Simulation summary

According to r2SCAN meta-GGA, tetragonal Co1 Hf4 Si1 (P4/mcc) has a crystal density of 12.16 g/cm3, an energy above the convex hull of competing phases of 83 meV/atom, a cohesive energy Ec of 6.26 eV/atom and a DOS(EF) of 0.97 per eV per atom.
At the r2SCAN+rVV10 level, tetragonal In2 Zr1 (I4₁/amd) shows a formation energy from the elements of -0.4 eV/atom. In the lab, In2 Zr1 (I41/amd) shows a formation enthalpy of -114.6 kJ/mol (298 K, drop solution calorimetry in liquid aluminium).
At the r2SCAN+rVV10 level, trigonal Ca2 Pb1 S3 (P3̄m1) shows a CB to CB+1 separation ΔE at the CBM k-point of 1.26 eV, a smallest energy separation to the next band among states near the valence band maximum of 0.84 eV, a hole effective mass in the lightest direction of 0.34 m_e, a maximum eigenvalue of the hole effective-mass tensor of 0.60 m_e, an absolute VBM offset between spin channels of 0.00 eV and a vertical energy spacing from the valence band edge to the next band below of 0.93 eV.
According to TASK, tetragonal Be1 P2 Si1 (I4̄2d) has a theoretical energy difference ΔEg between the smallest direct and fundamental band gaps in TASK of 0.00 eV.
At the r2SCAN+rVV10 level, a (110) slab of monoclinic F6 Pb1 Si1 (P2/c) shows a surface energy per unit area of 0.5 J/m².
At the HSE06 hybrid DFT level, tetragonal Al1 Ge1 O6 Si1 Tl1 (I4₁/a) shows a theoretical electronic band gap of 5.8 eV.
According to r2SCAN meta-GGA, tetragonal Ge2 Ru4 Ta1 Y1 (P4/mmm) has a crystal density of 11.09 g/cm3, an energy above the convex hull of competing phases of 92 meV/atom and a cohesive energy Ec of 6.11 eV/atom.
According to HSE06 hybrid DFT, tetragonal Mo1 O6 Rh2 (P4₂/mnm) has a mean atomic volume of 11 A^3/atom. Measurements on Mo1 O6 Rh2 (P42/mnm) find a volume of 10.68 Å³/atom (diffraction).
At the r2SCANh level, cubic C1 Si1 (Pa3̄) shows an εs of 14. Experimentally, C1 Si1 (3C and 6H) has a static permittivity of 9.7.
At the r2SCAN meta-GGA level, trigonal Al2 C1 Ga1 (P3m1) shows a root-mean-square band velocity at EF of 6.81 10⁵ m/s, a ħω_p,a of 6.01 eV, a Drude plasma frequency for E ∥ b of 6.01 eV and a plasma frequency for light polarized along c of 1.25 eV.
According to r2SCAN+rVV10, Cs4Na2Y2(O2)F10 (Immm) has a formation energy from the elements of -3.3 eV/atom.
At the r2SCAN+rVV10, without spin-orbit coupling, over all directions level, cubic Ag1 Cl1 (Pm3̄m) shows a CBM effective mass of 0.23 m_e. In experiments on Ag1 Cl1 (Fm-3m), the electron mass is 0.43 m_e (polaron).
According to r2SCAN+rVV10, orthorhombic Cu1 Mg2 Se6 (Pnnm) (remark: the magnetic order is undecided) has a net magnetization of 0.1 Bohr magnetons per atom.
At the r2SCAN+rVV10 level, a (314̄2) slab of rhombohedral F3 N1 O1 (R3m) shows a surface energy per unit area of 0.1 J/m².
According to anisotropic Eliashberg theory in r2SCAN, rhombohedral C10 Mo4 Sc4 Ta1 Ti1 (R3̄m) has a superconducting transition temperature from anisotropic Eliashberg theory with the r2SCAN functional of 32.4 K.
At the Boltzmann equation in r2SCAN level, CsCu3S2 (P-3m1) (temperature: 300) shows a directionally averaged lattice thermal conductivity κL at room temperature from the r2SCAN phonon BTE of 1.42 W m⁻¹ K⁻¹, a lattice thermal conductivity along the least conductive direction at room temperature (BTE, r2SCAN) of 1.13 W m⁻¹ K⁻¹, a r2SCAN Boltzmann-transport lattice thermal conductivity anisotropy (highest/lowest direction) at room temperature of 1.39, a r2SCAN BTE mode-averaged phonon linewidth normalized by frequency at room temperature of 4.43 % and a r2SCAN BTE coherent share of κ_lat at room temperature of 10.55 %.
At the Boltzmann equation in the hybrid HSE06 level, monoclinic Ba7 Mn6 O20 Pb1 (Cm) (temperature: 300) shows a mean ratio of phonon linewidth to phonon frequency at room temperature from the Boltzmann equation with HSE06 force constants of 2.97 % and a fractional contribution of the wave-like channel to κph at room temperature (BTE, HSE06 force constants) of 34.16 %.
At the r2SCAN+U level, perovskite YTiO₃ (remark: without scattering by spins) shows a r2SCAN+U phonon thermal conductivity in the a direction at room temperature from Boltzmann transport theory of 6.32 W m⁻¹ K⁻¹, a lattice contribution to the thermal conductivity along b at room temperature (Peierls–Boltzmann equation, r2SCAN with a Hubbard U correction) of 5.83 W m⁻¹ K⁻¹, a r²SCAN+U Boltzmann transport lattice thermal conductivity κ_lat along [001] at room temperature of 5.94 W m⁻¹ K⁻¹, a largest principal value of the r2SCAN+U BTE lattice thermal conductivity tensor at room temperature of 6.32 W m⁻¹ K⁻¹ and an average lattice thermal conductivity of the isotopically pure crystal at room temperature (BTE, r2SCAN+U) of 6.05 W m⁻¹ K⁻¹.
According to r2SCAN meta-GGA, LuS2 (C2/m) has a formation energy from the elements of -1.9 eV/atom.
According to r2SCAN+U, with HSE06's ε∞, Al2CrV3O12 (C2/m) has a maximum zone-center phonon frequency with LO-TO splitting of 1040 cm-1 and a Δn(0) of 3.27.
At the optB86b-vdW level, PbS5 (P21/m) shows a formation energy from the elements of -0.1 eV/atom.
At the r2SCAN+rVV10 level, RbPd2S3 (R-3m) shows a formation energy from the elements of -0.7 eV/atom.
According to DFT (PBEsol), orthorhombic Ba16 Ni1 Si29 Zn2 (Pmm2) has a net magnetization of 0.0 Bohr magnetons per atom.
According to r2SCAN meta-GGA, cubic Ba2 Bi1 Hg1 O6 (Fm3̄m) has a formation energy from the elements of -1.6 eV/atom.
According to r2SCAN meta-GGA, orthorhombic Pt1 Rh1 W1 (Imm2) has a shear modulus of 153 GPa and an elastic modulus (E) of 394 GPa.
At the r2SCAN meta-GGA level, a (105) slab of tetragonal As2 Ba1 Ir2 (I4/mmm) shows a work function Φ of 3.0 eV.
According to r2SCANh, triclinic O13 Ti5 V2 (P1̄) has a mean atomic volume of 10 A^3/atom.
According to r2SCAN+rVV10, rhombohedral Na3 S3 Se1 Ta1 (R3c) has a crystal density of 3.76 g/cm3, an energy above the convex hull of competing phases of 15 meV/atom and a cohesive energy Ec of 4.24 eV/atom.
According to DD-RSH-CAM with spin-orbit coupling, trigonal Ba1 Cd1 Te2 (P3m1) has a theoretical bandgap difference (lowest direct − fundamental, DD-RSH-CAM) of 0.00 eV.
According to phonons alone in r2SCAN, at 300 K, rhombohedral K2 Sc2 Se3 (R3̄m) (spin-orbit: if heavy) has a phonon contribution to the electrical resistivity at room temperature at the r2SCAN level, with any spin-orbit coupling (SOC) correction included of 25.45 μΩ cm and a r2SCAN electron mean free path at room temperature, including any spin-orbit correction of 27.3 nm.
At the r2SCAN meta-GGA level, SrHgZn4 (P-6m2) shows a bulk elastic modulus of 61 GPa.
At the HSE06 hybrid DFT level, monoclinic F10 Si3 (Pm) shows a net magnetization of 0.0 Bohr magnetons per atom.